{"formula": "ordered Sr0.5Ca0.5Al2PtPb", "sg": "Amm2, no. 38", "xc": "PBEsol", "theoretical band gap [eV]": 0.0}
{"formula": "ordered In0.5Al2.5N2As", "sg": "R3, no. 146", "case": "+2.4% isotropic strain within the (0001) plane", "xc": "evGW@r²SCAN", "theoretical band gap [eV]": 2.3}
{"formula": "YAl3O6", "sg": "R3, no. 146", "case": "uniaxially strained by +2.25% along [0001]", "xc": "HSE06", "theoretical band gap [eV]": 7.0}
{"formula": "NaMgTlF4", "sg": "I4mm, no. 107", "xc": "B3PW91", "theoretical band gap [eV]": 5.3}
{"formula": "ordered In0.2Al0.8Sb", "sg": "Cm, no. 8", "case": "same cell size and shape as GaAl4Sb5", "xc": "HSE06", "theoretical band gap [eV]": 1.6}
{"formula": "half-Heusler NaMgP", "sg": "F-43m, no. 216", "xc": "M08-HX", "theoretical band gap [eV]": 4.0}
{"formula": "ordered Mg0.25Cd0.5Hg0.25S", "sg": "I-42m, no. 121", "xc": "HSE06", "theoretical band gap [eV]": 2.2}
{"formula": "SrBa2PbTeSe3", "sg": "Pm, no. 6", "xc": "DD-r²SCANH", "theoretical band gap [eV]": 3.2}
{"formula": "ordered GaTe0.125Se0.875", "sg": "P3m1, no. 156", "case": "uniaxially strained by +0.75% along [11-20]", "xc": "B3LYP+SOC", "theoretical band gap [eV]": 1.4}
{"formula": "TaCoIrAl", "sg": "Pmmm", "case": "on the lattice of TaRuIrAl", "xc": "HSE06", "theoretical band gap [eV]": 0.0}
{"formula": "4H-stannic sulfide", "case": "+2% biaxial strain in (0001), no Poisson relaxation", "xc": "LDA", "theoretical band gap [eV]": 0.9, "experiment": "unstrained SnS2 (4-layer polytype, P63mc): band gap 2.22 eV (optical absorption)"}
{"formula": "CuHg2AlS4", "sg": "I-42m, no. 121", "case": "same cell size and shape as CuHg2AlSe4", "xc": "HSE06", "theoretical band gap [eV]": 1.0}
{"formula": "ordered Zn0.25Cd0.5Hg0.25Se", "sg": "Pmm2, no. 25", "xc": "r²SCAN", "theoretical band gap [eV]": 0.6}
{"formula": "BaZn2Ge2", "sg": "Fmmm, no. 69", "xc": "rVV10", "theoretical band gap [eV]": 0.0}
{"formula": "ordered In0.4Ga0.2Al0.4N", "sg": "I-4m2, no. 119", "xc": "HSE06", "theoretical band gap [eV]": 2.2}
{"formula": "Be3Cd2Zn2Se7", "sg": "R3m, no. 160", "xc": "optB86b-vdW", "theoretical band gap [eV]": 1.1}
{"formula": "YRhPb", "sg": "P4/nmm, no. 129", "xc": "r²SCAN+SOC", "theoretical band gap [eV]": 0.0}
{"formula": "Cu4HfTe4", "sg": "I-42m, no. 121", "xc": "HSE06", "theoretical band gap [eV]": 2.1}
{"formula": "CaZn2Ge2", "sg": "C2/m, no. 12", "xc": "rVV10", "theoretical band gap [eV]": 0.0}
{"formula": "W7Cu", "sg": "C2/m, no. 12", "case": "same cell size and shape as W7Ag", "xc": "PBEsol", "theoretical band gap [eV]": 0.0}
{"formula": "NbSeS4", "sg": "C2/c, no. 15", "xc": "rSCAN", "theoretical band gap [eV]": 0.0}
{"formula": "Al5N2P2As", "sg": "Imm2, no. 44", "xc": "TASK", "theoretical band gap [eV]": 1.9}
{"formula": "HfPtSSe3", "sg": "P3m1, no. 156", "case": "pressurized to 3 GPa", "xc": "rVV10", "theoretical band gap [eV]": 0.0}
{"formula": "ordered Mg0.5Zn0.5Se", "sg": "I-42d, no. 122", "xc": "HSE06", "theoretical band gap [eV]": 3.0}